InAl₂P₂As [No. 156], +3.38% shear strain between [1-100] and [11-20] / GFN1-xTB (tight binding) / energy difference ΔE with respect to the unstrained lattice 2.343 meV per atom / shear stress τ 0.993 GPa
HfNb₃C₂N₂ [No. 187], on the lattice of TiNb3C2N2 / MACE-MPA-0 (machine-learned potential) / Hill-averaged shear modulus GH 158.6 GPa / modulus of elasticity (Hill average) 419.8 GPa / stiffness matrix element C11 633.2 GPa / stiffness matrix element C12 300.8 GPa / stiffness matrix element C13 297.7 GPa / stiffness matrix element C33 521.8 GPa
KFeP₃O₉ [No. 146] / PBE+U / heat of formation -2.58 eV per atom
Pb3ZrTi2O9 [P4/mmm] / PBE0 / computed electronic band gap 3.60 eV
HfSnO₄ [No. 65] / DFT-PBE / cell volume per atom 12.7 Å3/atom
trigonal tellurium / PBE+D4 (remark: without LO-TO splitting) / highest Γ-point phonon frequency 127 cm^-1 [expt.: highest zone-centre phonon 141.2 cm⁻¹ (powder, Raman)]
WSi [Cmmm] / DFT-PBEsol / DOS within ~0.2 eV of EF 0.574 states/eV per atom / Hill-averaged shear modulus GH 86.19 GPa / modulus of elasticity (Hill average) 230.5 GPa / νH 0.337 / longitudinal acoustic velocity (polycrystalline average) 5.329 km/s / transverse acoustic velocity vT in polycrystalline form 2.641 km/s
SbO₂ (antimony tetroxide) [No. 225] / MS2 (remark: doubtful: it includes the strain energy of another functional's geometry) / heat of formation -1.14 eV per atom [expt.: Sb2O4 (phase not stated): formation enthalpy -213 kcal/mol (298 K)]
CdB₄Sn [No. 47] / DFT-PBEsol / cell volume per atom 11.4 Å3/atom
TaIrO₄ [No. 14] / DFT-PBE (remark: doubtful: the gap is so narrow that the bands may be inverted) / average electron effective mass 0.96 m_0
SrInVO₄ [No. 107], at 5 GPa / DFT-r2SCAN (remark: doubtful: the average over energy may be far from the value at the Fermi level itself, and can even change the other way) / DOS within ~0.2 eV of EF 0.343 states/eV per atom
B2 TiRu [Pm-3m] / DFT-PBE / cell volume per atom 14.6 Å3/atom [expt.: volume 14.47 Å³/atom (diffraction)]
BaSrPb2O6 [P4/mmm] / DFT-PBE (remark: without LO-TO splitting) / highest Γ-point phonon frequency 600 cm^-1
MgMnO₂ [No. 166] / DFT-PBE (remark: not the ground state) / unit-cell parameter a 3.085 Å / cell parameter along the c axis 15.17 Å / crystallographic density Dx 4.432 g/cm3 / ⟨dNN⟩ 2.163 Å
CoRhAl₂ [No. 123] / SevenNet-0 (machine-learned potential) / stiffness matrix element C44 74.89 GPa / νH 0.372 / longitudinal acoustic velocity (polycrystalline average) 6.035 km/s / transverse acoustic velocity vT in polycrystalline form 2.724 km/s / θD from elastic constants 392.3 K
TaRuO₄ [No. 14] / DFT-r2SCAN / net magnetization 0.17 μB per atom
CdZnSSe [No. 8], -3% biaxial strain in the (010) plane / DFT-PBE / largest Cd–ligand distance in the first coordination shell 2.649 Å / out-of-plane strain ε⊥ for the (010) orientation 3.167 %
InSe (indium monoselenide) [No. 225], on the lattice of InTe / DFT-PBE / DOS within ~0.2 eV of EF 0.652 states/eV per atom / average Fermi velocity 6.501 10⁵ m/s / stiffness matrix element C11 3.71 GPa / stiffness matrix element C12 25.03 GPa / stiffness matrix element C44 16.47 GPa
Nd₆Ni₂Si₃ [No. 6] / DFT-PBE / heat of formation -0.49 eV per atom
Cd2SSe [R3m], +0.5% biaxial strain in the (0001) plane / HSE06@PBE / computed electronic band gap 1.52 eV
HfNbTi₂O₈ [No. 47] / DFT-PBEsol / heat of formation -3.10 eV per atom
ordered SnS₀.₅Se₀.₅ [No. 166] / DFT-PBEsol / cell volume per atom 25.0 Å3/atom
ordered Ta₀.₂₅Nb₀.₇₅P [No. 12] / DFT-PBEsol / cell volume per atom 15.9 Å3/atom
WS2, sheet, -0.5% biaxial strain in its plane / DFT-HSE06 / IP 6.19 eV